Calculated properties

compound & space group & system & functional & result & measured \\
\hline
InGa$_2$Sb$_3$ (indium gallium antimonide) & P6$_3$mc, no. 186 & - & DFT (LDA) & elastic stiffness constant C$_{44}$ 22.58 GPa; ν (Hill average) 0.276; empirically estimated Vickers hardness 4.069 GPa; polycrystalline P-wave velocity 3.889 km s⁻¹; speed of sound (shear waves, polycrystal) 2.163 km s⁻¹; Debye temperature from elastic constants 231.4 K & - \\
HgCdSTe & R3m, no. 160 & - & Stillinger-Weber (force field) & elastic stiffness constant C$_{44}$ 19.69 GPa & - \\
Cd$_2$MgTe$_3$ (cadmium magnesium telluride) & I$\bar{4}$m2, no. 119 & - & PET-OMat-S+D3(BJ) (machine-learned potential) & elastic stiffness constant C$_{44}$ 16.13 GPa; ν (Hill average) 0.369; polycrystalline P-wave velocity 3.204 km s⁻¹; speed of sound (shear waves, polycrystal) 1.460 km s⁻¹; Debye temperature from elastic constants 151.1 K & - \\
RbKMg$_2$F$_6$ (rubidium potassium magnesium fluoride) & P4/mmm, no. 123 & - & SevenNet-l3i5 (machine-learned potential) & elastic stiffness constant C$_{44}$ 43.47 GPa; ν (Hill average) 0.236; polycrystalline P-wave velocity 5.870 km s⁻¹; speed of sound (shear waves, polycrystal) 3.449 km s⁻¹; Debye temperature from elastic constants 475.8 K & - \\
NaRbNbSe$_2$ (sodium rubidium niobium selenide) & P3m1, no. 156 & - & PET-OMat-S (machine-learned potential) & elastic stiffness constant C$_{44}$ 3.41 GPa & - \\
Al$_2$PBi & R3m, no. 160 & - & DFT-PBEsol & elastic stiffness constant C$_{44}$ 25.52 GPa & - \\
TaMo$_5$N$_6$ (tantalum molybdenum nitride) & P3m1, no. 156 & - & MACE-MPA-0 (machine-learned potential) & elastic stiffness constant C$_{44}$ 14.27 GPa; ν (Hill average) 0.427; polycrystalline P-wave velocity 5.534 km s⁻¹; speed of sound (shear waves, polycrystal) 1.976 km s⁻¹; Debye temperature from elastic constants 290.9 K & - \\
TaMoC$_2$ (tantalum molybdenum carbide) & P4/mmm, no. 123 & lattice fixed to that of ZrTaC$_2$ & SevenNet-0 (machine-learned potential) & elastic stiffness constant C$_{44}$ 33.62 GPa; ν (Hill average) 0.414; polycrystalline P-wave velocity 4.884 km s⁻¹; speed of sound (shear waves, polycrystal) 1.868 km s⁻¹; Debye temperature from elastic constants 275.1 K & - \\
argutite (germania) & - & under 5 GPa pressure & rigid-ion Morse (force field) & elastic stiffness constant C$_{44}$ 179.2 GPa & GeO2 (P42/mnm) at ambient pressure: C44 161.5 GPa (single crystal, ultrasonics) \\
BaPbO$_2$ (barium lead oxide) & R$\bar{3}$m, no. 166 & - & MACE-MPA-0 (machine-learned potential) & elastic stiffness constant C$_{44}$ 3.09 GPa; ν (Hill average) 0.398; polycrystalline P-wave velocity 2.805 km s⁻¹; speed of sound (shear waves, polycrystal) 1.154 km s⁻¹; Debye temperature from elastic constants 133.7 K & - \\
intermetallic Fe$_3$PtNi$_4$ & R$\bar{3}$m, no. 166 & - & MACE-MPA-0 (machine-learned potential) & elastic stiffness constant C$_{44}$ 72.61 GPa & - \\
Mg2CdPI2Cl & P4/mmm & - & PET-OMAD-S (machine-learned potential) & elastic stiffness constant C$_{44}$ 26.83 GPa & - \\